DFT results

According to HSE06, Sc4In3N7 (space group No. 12) (+2% uniaxial strain along [010], other dimensions held) has a calculated energy band gap of 2.56 eV.
At the GFN1-xTB (tight binding) level, Ti3V2CN4 (space group R-3m) (+1.2% uniaxial strain along [11-20]) shows a V/N of 8.5 Å³ per atom.
According to PBEsol, Au3NbSe4 (space group P-43m) has an orientationally averaged effective hole mass (harmonic average) of 0.466 m₀, a G_VRH of 15.11 GPa, an isotropic Young's modulus in the Voigt–Reuss–Hill (VRH) scheme of 39.67 GPa, an elastic tensor component C11 of 66.27 GPa and an elastic tensor component C12 of 19.90 GPa.
At the WC level, layered perovskite Sr2TiO4 (at 4 GPa) shows an orientationally averaged effective hole mass (harmonic average) of 1.374 m₀.
According to rSCAN, rock-salt NdO (remark: doubtful) has a D(E) averaged from about 0.2 eV below to about 0.2 eV above EF of 0.762 states/eV per atom and a spin polarization near EF of 64.02 %.
At the PBE level, Hf4ZrC2N3 (space group No. 44) (-1% biaxial strain in the (001) plane) shows a V/N of 12.0 Å³ per atom.
According to PBE, TbIrSi2 (space group No. 71) (remark: doubtful) has a D(E) averaged from about 0.4 eV below to about 0.4 eV above EF of 1.356 states/eV per atom and a spin polarization near EF of -72.38 %.
According to SevenNet-l3i5 (machine-learned potential), NiAs-type MnSe (space group No. 194) (+2% biaxial strain in the (0001) plane) has a frequency of the lowest Γ-point optical mode (negative values denote imaginary frequencies) of 118.3 cm⁻¹.
According to PBEsol, ScGa2AlO6 (space group No. 146) (remark: without LO-TO splitting) has a highest-frequency Γ mode without LO–TO splitting of 676 cm⁻¹.
At the PBEsol level, Hf2TiO6 (space group No. 164) (at 20 GPa) shows a unit cell dimension a of 3.452 Å, a lattice parameter c of 8.302 Å, a theoretical density of 9.706 g/cc, a mean nearest-neighbor separation of 2.062 Å, a distance from titanium to the closest atom in its first coordination shell of 1.978 Å and a distance from Ti to its farthest first-shell neighbor of 2.077 Å.
At the optB88-vdW level, BaBrI (space group P3m1) shows a G_VRH of 5.29 GPa, an isotropic Young's modulus in the Voigt–Reuss–Hill (VRH) scheme of 14.00 GPa, an elastic tensor component C11 of 29.62 GPa, an elastic tensor component C12 of 11.16 GPa and an elastic tensor component C13 of 10.43 GPa.
At the PBE+U level, Li3V6O16 (space group No. 6) shows a maximum local spin moment of 0.890 μB.
According to r2SCAN, PtAgCuAl (space group No. 47) has a D(E) averaged from about 0.2 eV below to about 0.2 eV above EF of 0.344 states/eV per atom and an average band velocity magnitude at EF of 7.750 10⁵ m/s.
At the LDA level, L21 MnNi2Ge (at 2.5 GPa) shows a V/N of 11.2 Å³ per atom.
According to PBEsol, Zr2Ti3N5 (space group No. 12) has a V/N of 10.4 Å³ per atom.
At the r2SCAN+rVV10 level, an atomically thin sheet of Bi5SbTe9 (+1% biaxial strain in its plane) shows an electron effective mass of 0.10 m₀.
At the AM05 level, NaLiHgTe2 (space group No. 115) shows a frequency of the lowest Γ-point optical mode (negative values denote imaginary frequencies) of 29.97 cm⁻¹.
At the PET-OMat-S (machine-learned potential) level, Pd5PtGeSi2 (space group No. 38) shows a V/N of 15.0 Å³ per atom.
According to PBEsol, alpha-quartz-type BeF2 (+0.75% biaxial strain in the (0001) plane) has a frequency of the lowest Γ-point optical mode (negative values denote imaginary frequencies) of 85.91 cm⁻¹, an orientationally averaged electronic relative permittivity εr,∞ of 1.821, a mean long-wavelength refractive index of 1.349 and a birefringence n∥ − n⊥ relative to the optic axis of 0.002. Experimentally, unstrained BeF2 (amorphous) has a refractive index of 1.275 (visible light, printed wavelength doubtful).
At the HSE06@PBE level, an atomically thin sheet of In4Se3S (+2.4% biaxial strain in its plane) (remark: doubtful) shows an ionization potential of 6.28 eV.
At the PBEsol level, corundum-type Mg4Ta2O9 (space group P-3c1) (+3% biaxial strain in the (11-20) plane) shows a calculated lowest direct band-gap energy E_dir of 4.277 eV.
According to MS2, Heusler TaRu2Al (space group No. 225) (at 5 GPa) has a D(E) averaged from about 0.2 eV below to about 0.2 eV above EF of 0.031 states/eV per atom.
At the PBE level, CsCl-type AgMg shows a V/N of 18.5 Å³ per atom. In experiments on it, the volume is 17.64 Å³/atom (diffraction).
At the PBE level, Ni2AuAg (space group No. 12) (spins alternating (001) planes) shows a magnetic moment of 0.00 Bohr magnetons per atom.
According to PET-MAD-S 1.6 (machine-learned potential), Sr3CdF8 (space group No. 221) has an isotropic aggregate VP of 5.089 km/s, an isotropic aggregate VS of 2.579 km/s and a Debye temperature from elastic wave velocities of 346.3 K.
According to PBEsol, HfZrGe4Si2O16 (space group No. 12) has a calculated energy band gap of 1.71 eV.
At the r2SCAN level, Pb5C3Ge2 (space group No. 156) (at 3 GPa) shows a volumetric strain of -6.165 %.
According to PBE0@PBE, In3P2As (space group No. 9) (+0.5% uniaxial strain along [001]) has a calculated energy band gap of 1.57 eV.
According to vdW-DF-C09, Ni3Ag2Cu3In4 (space group No. 156) (remark: doubtful: it includes the strain energy of another functional's geometry) has a ΔEf of 0.07 eV per atom.
According to r2SCAN, ZrSi7C8 (space group Pm) has an orientationally averaged effective hole mass (harmonic average) of 1.104 m₀.
According to PBEsol, Ba4Mg2In2Si3Ge (space group Fmm2) (+1% uniaxial strain along [001], other dimensions held) has a D(E) averaged from about 0.4 eV below to about 0.4 eV above EF of 0.486 states/eV per atom, a strain energy per atom of 0.867 meV per atom and a σ_uniaxial (tensile > 0) of 0.935 GPa.
At the PBE+D3 level, a sheet of Bi2Te2Se (+1.5% biaxial strain in its plane) shows an orientationally averaged effective hole mass (harmonic average) of 0.633 m₀, a strain energy per atom of 3.579 meV per atom and a mean in-plane stress (σxx + σyy)/2 (negative in compression) of 1.140 N/m.